CsUZrTe5 (No. 51)
functional: PBEsol+D3(BJ)-ATM
DOS within ~0.4 eV of E_F: 0.884 states/eV per atom
spin polarization P close to the Fermi level: 69.15 %
maximum atom-resolved spin moment: 1.785 Bohr magnetons

Ba4BiO6 (No. 167), (10-10) biaxial strain, ε = -2.4%
functional: optPBE-vdW
DOS within ~0.4 eV of E_F: 0.236 states/eV per atom

ordered PbZnSe0.5Te1.5 (No. 115)
functional: AM05
calculated band gap E_g: 0.30 eV

cuprous ferrite (CuFeO2) (No. 12)
functional: r²SCAN+rVV10
net magnetization: 0.00 μ_B/atom
lab value: CuFeO2 (delafossite, rhombohedral, R-3m): saturation moment per atom = 1.25 μB (powder, in a saturating field, 8 K, pulsed-field magnetization)

Mg3Cu2Cd2P4 (No. 164), lattice parameters set to Mg3Cu2Zn2P4 values
functional: HSE06 hybrid DFT
DOS within ~0.4 eV of E_F: 0.037 states/eV per atom

Pb4Nb2O9 (No. 176)
functional: DFT (PBEsol)
remark: doubtful
effective mass of electrons: 5.12 mₑ

FePt8 (No. 139)
functional: SevenNet-l3i5 (machine-learned potential)
wavenumber of the lowest-lying optical phonon at the Brillouin zone centre (negative if imaginary): 61.12 cm⁻¹

ordered Cs0.5Rb1.5PCl5 (No. 25)
functional: DFT-LDA
ΔH_f: -1.54 eV/atom

Be2F3I (No. 8)
functional: r²SCAN+D3(BJ)
mean atomic volume: 18.7 Å³/atom

tetraindium triselenide (In4Se3) (No. 58), applied [010]–[001] shear of +1.8%
functional: HSE06 hybrid DFT
calculated band gap E_g: 0.74 eV
lab value: unstrained In4Se3 (Pnnm): band gap = 0.65 eV (approximate)

SrNbF6 (No. 225)
functional: SOGGA
mean atomic volume: 20.9 Å³/atom

ZrTe5 (Cmcm), -2% biaxial strain in the (001) plane
functional: r²SCAN+D3(BJ)
lattice constant a: 3.936 Å
length of lattice vector b: 14.45 Å
length of lattice vector c: 13.81 Å
mass density: 6.167 g cm⁻³
avg. NN distance r_NN: 2.877 Å
shortest Te–neighbor distance in the first coordination shell: 2.763 Å
lab value: ZrTe5 (orthorhombic Cmcm): a = 3.98, b = 14.5, c = 13.72 Å (earlier experimental structure determination, on the paper's own axes); unstrained ZrTe5 (Cmcm): density = 6.102 g/cm³ (X-ray lattice constants)

LiAuH2 (No. 166)
functional: rVV10
effective mass of electrons: 0.09 mₑ

Mo4Re (No. 87)
functional: rSCAN
DOS within ~0.2 eV of E_F: 0.774 states/eV per atom

C2H2N2S2 (No. 61), at p = 1.5 GPa
functional: rVV10
calculated band gap E_g: 2.55 eV

Sn2H2Cl4 (P21/c)
functional: r²SCAN+rVV10
remark: doubtful
hole effective mass (harmonic mean over directions): 2.215 mₑ

Cu2MgCl4 (Aem2), at 0.5 GPa
functional: DFT (PBEsol)
longest Mg bond length in the first coordination shell: 2.367 Å
volume strain ε_V: -2.184 %

SrPdNiBiSb (P4/nmm)
functional: PET-OMat-S (machine-learned potential)
B_0: 68 GPa

Ba3Sr3Pb2SbGe3 (No. 5), (010) biaxial strain, ε = +1%
functional: WC
DOS within ~0.4 eV of E_F: 0.518 states/eV per atom

C18H10Cl2O2Te2 (No. 14)
functional: r²SCAN+D3(BJ)
hole effective mass (harmonic mean over directions): 3.031 mₑ

TaPt6Pb (No. 38)
functional: BEEF-vdW
DOS within ~0.4 eV of E_F: 0.528 states/eV per atom

Ga4BP5 (No. 160), at p = 3 GPa
functional: r²SCAN+D3(BJ)
hole effective mass (harmonic mean over directions): 0.241 mₑ

YbPd3B2 (P6/mmm)
functional: DFT (PBEsol)
mean atomic volume: 13.6 Å³/atom

GeH2Br2 (C2/m), on the lattice of GeH2Cl2
functional: MS0
remark: doubtful
hole effective mass (harmonic mean over directions): 1.569 mₑ

ordered MoPtSe2.5Te1.5 (No. 156)
functional: rVV10
mass density: 7.871 g cm⁻³
avg. NN distance r_NN: 2.647 Å
lattice constant a: 3.730 Å
length of lattice vector c: 23.81 Å
average Mo-site bond length (6 nearest neighbors): 2.716 Å

KAlHfTiO6 (No. 216)
functional: HSE06 hybrid DFT
DOS within ~0.2 eV of E_F: 0.277 states/eV per atom

In2AlBN4 (No. 6)
functional: PET-MAD-S 1.6 (machine-learned potential)
ΔH_f: -0.46 eV/atom

ScAuHg (P4/mmm)
functional: r2SCAN meta-GGA
mass density: 12.37 g cm⁻³
avg. NN distance r_NN: 2.935 Å
lattice constant a: 3.630 Å
length of lattice vector c: 9.016 Å
average Hg-site bond length (10 nearest neighbors): 2.999 Å

TlSeO2F (No. 11)
functional: PBEsol0
calculated band gap E_g: 4.65 eV

uranium arsenide (UAs) (No. 225)
functional: DFT-LDA
DOS within ~0.2 eV of E_F: 3.253 states/eV per atom
mean Fermi speed: 1.172 10⁵ m/s
spin polarization P close to the Fermi level: 68.22 %
arithmetic mean of the Voigt and Reuss shear moduli: 45.47 GPa
aggregate Young's modulus Y (VRH): 119.8 GPa
maximum atom-resolved spin moment: 1.561 Bohr magnetons
lab value: ordered moment = 1.93 μB (rock-salt, for U, neutron scattering)

ordered Ta0.5Nb0.5As (No. 44), (001) biaxial strain, ε = +1.2%
functional: r2SCAN meta-GGA
lattice constant a: 3.483 Å
length of lattice vector b: 3.499 Å
length of lattice vector c: 11.62 Å
mass density: 9.937 g cm⁻³
avg. NN distance r_NN: 2.623 Å
shortest As–neighbor distance in the first coordination shell: 2.621 Å

ordered Hf0.5Zr0.5TiCN (No. 12)
functional: SevenNet-0 (machine-learned potential)
mean atomic volume: 11.3 Å³/atom